Simulation summary

Q: What does optB88-vdW give for TiVO3 (R3c) (remark: not the ground state; doubtful: it includes the strain energy of another functional's geometry)?
A: The mixing energy relative to V2O3 and Ti2O3 in the R-3c structure is -19.42 meV atom⁻¹.

Measurements on unstrained MgWO4 (P2/c) find a volume of 10.98 Å³/atom (diffraction).
Q: What does DFT (PBEsol) give for wolframite-type magnesium tungsten oxide (P2/c) (biaxial ε∥ = -2%, (001) plane)?
A: The volume per atom is 10.7 Å³/atom.

Task: estimate the PET-OMat-S (machine-learned potential) result for BaLaNi2As2 (P-3m1) (remark: without LO-TO splitting).
Answer: maximum zone-center phonon frequency (no LO-TO splitting) 212 cm-1

Q: What does HSE06 hybrid DFT give for HfGe (Fm-3m) (remark: doubtful: it includes the strain energy of another functional's geometry)?
A: The E_form is -0.68 eV atom⁻¹.

Q: What does DFT-LDA give for Pt2Au3 (R-3m)?
A: The density of states within about 0.2 eV of the Fermi energy is 0.467 states/eV per atom.

Q: What does optB86b-vdW give for NbWMo3 (Cmcm) (remark: doubtful: it includes the strain energy of another functional's geometry)?
A: The E_form is -0.09 eV atom⁻¹.

Task: estimate the HSE06 hybrid DFT result for Hf4C (Pm-3m).
Answer: volume per atom 19.1 Å³/atom

Task: estimate the DFT (PBEsol) result for NbRuBi (F-43m).
Answer: lowest zone-center optical phonon frequency (negative if imaginary) 162.6 cm-1, average high-frequency dielectric constant 24.92, mean phonon thermal conductivity κph at a temperature of 300 K 14.41 W/mK, average κL at 300 K (isotopically pure) 14.63 W/mK, isotropically averaged refractive index n(λ → ∞) 4.992 and birefringence Δn (ne − no) 0.000

Q: What does DFT-LDA give for TiNiAl2 (P4/mmm)?
A: The E_form is -0.51 eV atom⁻¹.

As measured, TlFeS2 (C2/m) has a volume of 23.69 Å³/atom (diffraction).
Task: estimate the DFT-LDA result for TlFeS2 (C2/m) (remark: not the ground state; doubtful).
Answer: volume per atom 20.0 Å³/atom

Task: estimate the SCAN+rVV10 result for Li2BaCaSbAs (C2/m) (remark: doubtful: it includes the strain energy of another functional's geometry).
Answer: mixing energy relative to Li2BaCaAs2 and Li2BaCaSb2 in the P-3m1 structure 15.63 meV atom⁻¹

Task: estimate the HSE06 hybrid DFT result for NaBeAs (P63/mmc).
Answer: calculated energy gap 1.98 eV

Q: What does DFT (PBEsol) give for SnMoO4 (I41md) (remark: not the ground state)?
A: The density of states within about 0.4 eV of the Fermi energy is 0.290 states/eV per atom, the DOS spin polarization near EF is 29.67 %, the Hill-averaged shear modulus GH is 90.20 GPa, the polycrystalline Young's modulus (Hill) is 237.7 GPa, the single-crystal elastic constant C11 is 423.4 GPa and the single-crystal elastic constant C12 is 28.34 GPa.

Task: estimate the PBEsol+DMFT result for TiTaAlC (P-3m1).
Answer: largest long-lived d-shell local moment in the paramagnetic state 0.038 Bohr magnetons, largest instantaneous d-shell magnetic moment 1.551 Bohr magnetons and m*/m_band 1.047

Task: estimate the SOGGA result for K2AcLaTe4 (P2/m).
Answer: E_form -1.39 eV atom⁻¹

Task: estimate the r2SCAN meta-GGA result for C40 vanadium disilicide (P6222) (+2.4% strain applied along the [11-20] axis).
Answer: density of states within about 0.2 eV of the Fermi energy 0.527 states/eV per atom, strain energy Es 8.105 meV atom⁻¹ and σ_uniaxial (tensile > 0) 8.497 GPa